Simulation summary

1. SrPtIr2O6 (Cmmm): r2SCAN ΔH_f -1.3 eV atom⁻¹
2. AlCuSeS (I212121): r2SCAN modulus of rigidity 35 GPa, modulus of elasticity 90 GPa
3. LiZr3N4 (I4/mmm): r2SCAN mean atomic volume 12 Å³ per atom
4. NiCoYSi2 (I-4m2): PBEsol modulus of rigidity 85 GPa, modulus of elasticity 215 GPa
5. TiNBr (P4/nmm): r2SCAN modulus of rigidity 19 GPa, modulus of elasticity 47 GPa
6. Ir2Fe3TeS12 (P21/m): r2SCAN K_0 65 GPa
7. stannite-type HgCu2SiTe4: HSEsol calculated minimum direct band gap 0.90 eV, calculated density 6.61 g/cm3, E_hull (compound itself excluded from the hull) -20 meV per atom [measured: density 6.551 g/cm³ (stannite, 300 K, X-ray)]
8. calcite-type AlBO3 (R-3c): PBE0 total (electronic + ionic) dielectric constant 8
9. TaC (P63/mmc): r²SCAN, from the Fermi surface directionally averaged Drude plasma energy 3.93 eV [measured: TaC (Fm-3m): plasma energy 7.9 eV (fit to optical phase data)]
10. Zr3C2Te (P63/mmc): r²SCAN+rVV10 net magnetic moment μ 0.0 μB per atom
11. La3Bi2Te (Immm): r2SCAN calculated density 7.39 g/cm3, E_hull (compound itself excluded from the hull) -1 meV per atom, cohesive energy per atom 4.62 eV atom⁻¹, density of states at the Fermi energy 0.37 per eV per atom
12. Si31C33 (P-43m): HSEsol mean atomic volume 10 Å³ per atom